Calculated properties

| Compound | Symmetry | Case | experimental value | Method | Volume [Å³ per atom] |
|---|---|---|---|---|---|
| ordered Cd0.5Mg0.5S0.75Te0.25 | P3m1, no. 156 | - | - | DFT-PBEsol | 26 |
| CSi7 | P3m1 | - | - | GFN1-xTB (tight binding) | 19 |
| Li2LaIn | Fm-3m, no. 225 | - | - | DFT-PBE | 23 |
| HfZrVN3 | P3m1, no. 156 | - | - | SevenNet-l3i5 (machine-learned potential) | 11 |
| Na4TeO5 | P-1, no. 2 | -1.2% isotropic strain within the (100) plane | unstrained Na4TeO5 (P-1): volume 11.88 Å³/atom (diffraction) | PET-OMat-S+D3(BJ) (machine-learned potential) | 12 |
| Ag | Fm-3m | - | volume 16.87 Å³/atom (diffraction) | EAM (force field) | 17 |
| Ti2PdNiSi4 | Pm, no. 6 | pressurized to 1.5 GPa | - | PET-OMat-S (machine-learned potential) | 14 |
| orthorhombic tridymite (SiO2) | C222_1, no. 20 | -1% isotropic strain within the (001) plane | unstrained SiO2 (C2221): volume 15.08 Å³/atom (diffraction) | PET-MAD-S 1.6 (machine-learned potential) | 15 |
| beta-TaNO | P21/c | -3.6% uniaxial strain along [001] | unstrained TaNO (P21/c): volume 10.76 Å³/atom (diffraction) | DFT-PBE | 11 |
| TiAs | P6_3/mmc, no. 194 | -1.5% [1-100] uniaxial strain | - | DFT-PBE | 17 |
| Ba3Si6N2O12 | P-3, no. 147 | -1% [1-100] uniaxial strain | - | DFT-PBEsol | 14 |
| SbGaSe2Te | R3m, no. 160 | - | - | PET-MAD-S 1.6+D3(BJ) (machine-learned potential) | 26 |